First-principles data

According to GW (G₀W₀@PBE), rock-salt LiF (ε_biax = +1% in the (111) plane) has a computed smallest direct gap of 13.33 eV. Experiment gives unstrained LiF (Fm-3m) a band gap of 13.7 eV (single crystal, optical absorption).
At the GW (G₀W₀@PBE) level, cubic ZrPtSi (No. 216) shows a computed smallest direct gap of 2.455 eV.
At the LDA level, trigonal CaCd2P2 (No. 164) (ε_biax = +1.2% in the (0001) plane) shows a computed smallest direct gap of 0.860 eV. In the lab, unstrained CaCd2P2 (P-3m1) shows a band gap of 1.58 eV (powder, photoluminescence).
According to HSE06@PBE, B3 AlAs (under uniaxial strain of +0.5% in the [111] direction) has a computed smallest direct gap of 2.762 eV. As measured, unstrained AlAs (F-43m) has a smallest direct gap of 3.02 eV (at room temperature).